Calculated properties

| crystal | symmetry | case | functional | remark | volume [Å³/atom] | experiment |
|---|---|---|---|---|---|---|
| InTl2GaSe4 | P2/m, no. 10 | - | PET-OMat-S (machine-learned potential) | - | 26.9 | - |
| LaTiAl2O6 | Imm2, no. 44 | - | r2SCAN meta-GGA | - | 10.2 | - |
| Zn2SSe | P3m1, no. 156 | - | PET-OMat-S (machine-learned potential) | - | 21.9 | - |
| Au4InBi | R3, no. 146 | - | DFT (PBEsol) | - | 20.1 | - |
| TiTaNb5N7 | I4mm | - | PET-OMat-S (machine-learned potential) | - | 10.8 | - |
| lithium niobate-type magnesium metatitanate | - | - | r2SCAN+rVV10 | - | 10.1 | MgTiO3 (R-3): volume 10.25 Å³/atom (diffraction) |
| La2ScAlO6 | R-3, no. 148 | - | SevenNet-l3i5 (machine-learned potential) | - | 12.3 | - |
| Sn3Si5 | R3m, no. 160 | +0.8% (0001) biaxial strain | MACE-MPA-0 (machine-learned potential) | - | 25.9 | - |
| RuCo3Si8 | R-3m, no. 166 | -1.2% strain applied along the [1-100] axis | PET-OMat-S (machine-learned potential) | - | 13.4 | - |
| Ta3W2Cr3N4 | P4mm, no. 99 | - | PET-OMAD-S (machine-learned potential) | - | 11.1 | - |
| Nb2Cr2CN | P4mm, no. 99 | -3% strain applied along the [100] axis | DFT-LDA | - | 10.8 | - |
| Hg2ZnTe3 | C2, no. 5 | +1% strain applied along the [001] axis | PET-OMat-S (machine-learned potential) | - | 31.9 | - |
| Na2ReMoO6 | R-3 | - | SevenNet-0 (machine-learned potential) | - | 12.0 | - |
| Bi2O2Se | I4/mmm | +1.5% uniaxial strain along [001] | DFT (PBEsol) | - | 18.9 | unstrained Bi2O2Se (I4/mmm): volume 18.49 Å³/atom (diffraction) |
| Pb3HgTe4 | R-3m, no. 166 | - | GFN1-xTB (tight binding) | - | 29.4 | - |
| AgCuO4 | Amm2, no. 38 | P = 2.5 GPa | DFT (PBEsol) | - | 10.1 | - |
| SnSiO4 | I41md, no. 109 | - | DFT (PBEsol) | - | 10.0 | - |
| HfZrGe2O8 | C2/m, no. 12 | +1% strain applied along the [010] axis | MACE-MPA-0 (machine-learned potential) | - | 11.4 | - |
| cesium chloride | F-43m, no. 216 | - | PET-MAD-S 1.6 (machine-learned potential) | - | 57.5 | CsCl (Pm-3m): volume 35.04 Å³/atom (diffraction) |
| MnIrGa2 | P4/mmm, no. 123 | -0.5% strain applied along the [100] axis | DFT (PBEsol) | - | 13.4 | - |
| ScNbB2 | Pmc21, no. 26 | - | r2SCAN meta-GGA | - | 12.3 | - |
| TiW3Co8 | P-4m2 | - | r2SCAN meta-GGA | doubtful | 12.4 | - |
| SnTiSSe3 | P3m1, no. 156 | - | PBE+D3(BJ) | - | 22.4 | - |
| HfZr3O8 | P-4m2, no. 115 | - | PET-OMat-S (machine-learned potential) | - | 11.5 | - |
| BST50 | P4/mmm, no. 123 | -3% (110) biaxial strain | rigid-ion Morse (force field) | - | 11.9 | - |
| AgCrSeTe | R3m, no. 160 | P = 8 GPa | DFT (PBEsol) | - | 20.7 | - |
| AlBN2 | P-4m2 | -3.6% biaxial strain in the (001) plane | r2SCAN meta-GGA | - | 7.7 | - |
| Ni5Li4Ga | P4/m | - | PET-OMat-S (machine-learned potential) | - | 11.2 | - |
| L10 manganese aluminum | - | - | r2SCAN+rVV10 | - | 13.2 | - |
| HfZrO4 | I41/a | +0.8% uniaxial strain along [001] | DFT (PBE) | - | 11.5 | - |
| CsCl-type NiGa | - | -2% (110) biaxial strain | DFT-LDA | - | 11.3 | unstrained NiGa (Pm-3m): volume 12.02 Å³/atom (diffraction) |
| cadmium(II) fluoride | P42/mnm, no. 136 | -2.4% (001) biaxial strain | DFT (PBE) | - | 15.6 | unstrained CdF2 (Fm-3m): volume 13.03 Å³/atom (diffraction) |